1. indium antimonide in P4/mmm: PET-OMat-S (machine-learned potential) volume per atom 29.5 Å3/atom [experimental value: InSb (F-43m): volume 33.85 Å³/atom (diffraction)]